* platinum titanium nitride (Pt2Ti13N12) [P-3m1], (0001) slab: r²SCAN E_vac − E_F 4.3 eV
* ordered Ba0.5Ca0.5Be2N2 [P4/nbm]: DD-RSH-CAM with spin-orbit coupling theoretical band gap 3.4 eV
* scandium gallium sulfide (ScGaS3) [Cmc2_1]: r2SCAN+rVV10 theoretical band gap 2.0 eV
* Bi31TcAs16S31Cl [Pm]: r2SCAN+rVV10 net spin moment 0.0 μB/atom
* chalcopyrite silver selenogallate(101) [I-42d]: r²SCAN specific surface energy 0.4 J/m2
* hafnium zirconium oxide (Hf2ZrO6) [Pca2_1]: r²SCAN ρ 8.95 g cm⁻³, energy relative to competing phases 20 meV atom⁻¹, cohesive energy per atom 7.70 eV atom⁻¹
* titanium cobalt silicide (Ti4Co7Si4) [R3m]: r²SCAN G-modulus 115 GPa, E 292 GPa
* intermetallic NbPt [P4/mmm]: r²SCAN net spin moment 0.0 μB/atom
* AgGaSi3H2Cl3 [C2/m]: HSE HSE06 hole complexity factor 3.4, m_h* in the lightest direction (HSE06) 0.34 m_e, minimum vertical separation between the two highest valence bands near the VBM (HSE06) 0.04 eV, assured hole Fermi surface complexity factor (HSE06) 3.4, assured HSE06 hole DOS effective mass 1.24 m_e
* hafnium tantalum nitride (Hf9Ta7N24) [R3]: r²SCAN bulk modulus B_0 258 GPa
* magnesium molybdenum nitride (Mg3MoN4) [I-43m]: HSE net spin moment 0.0 μB/atom
* hcp elemental cadmium(0001): r2SCAN+rVV10 specific surface energy 0.5 J/m2; vs expt.: Cd (phase not stated): mean surface energy = 0.67 J/m² (573 K)
* Pb12O17 [P-1]: r²SCAN G-modulus 30 GPa, E 77 GPa
* Sc2O3 (scandium sesquioxide) [R-3c]: r²SCAN theoretical lowest direct bandgap 4.86 eV; vs expt.: Sc2O3 (Ia-3): band gap = 5.9 eV (single crystal)
* BiO(HCO3) [P2_1/c]: HSE theoretical band gap 4.5 eV
* vanadium cobalt zinc silicide (V12Co8ZnSi3) [R-3m]: r²SCAN theoretical band gap 0.0 eV
* Li2Mg2Hg3Al2S9 [P1]: r2SCAN+rVV10 bulk modulus B_0 54 GPa
* Zn2Be4SeS5 [P1]: HSE06 with spin-orbit coupling where it matters, at 300 K m*_DOS,h (HSE06) 0.77 m_e
* Al7C3N3 [P6_3mc]: r²SCAN volume per atom 11 Å³/atom; vs expt.: volume = 10.99 Å³/atom (diffraction)
* ordered Cd0.5Zn0.5Se0.5S0.5 [Pca2_1]: r²SCAN G-modulus 23 GPa, E 60 GPa
* ZnSeO4 (zinc selenate) [Pnma]: r2SCAN+rVV10 G-modulus 36 GPa, E 93 GPa
* vanadium chromium phosphide (VCrP) [Pnma]: r2SCAN+rVV10 bulk modulus B_0 185 GPa
* MgZnGaS3Cl [Pc]: a fit to the RPA's screening (on r2SCAN's bands) inverse screening radius 1.23 Å⁻¹
* thallium tungsten oxide (Tl4WO5) [I4]: r2SCAN+U ρ 9.85 g cm⁻³, energy relative to competing phases -2 meV atom⁻¹